Computed values

## ZrSnSSe3 (Pm), sheet, 1 layer
DFT-LDA results
remark: doubtful: it includes the strain energy of another functional's geometry
formation energy: -0.8 eV per atom

## YZnNiGe2 (I-4m2)
SevenNet-l3i5 (machine-learned potential) results
formation energy: -0.5 eV per atom

## TlYbS2 (R-3m), neutral vacant sulfur site, 28-atom cell
HSE06 hybrid DFT results
density of states within about 0.4 eV of the Fermi level: 0.222 states/eV per atom

## AgAlSe2 (P42/m), (101) facet, 12.9 Å film
HSE06 hybrid DFT results
theoretical band gap: 3.4 eV
observed: bulk AgAlSe2 (I-42d): band gap = 2.55 eV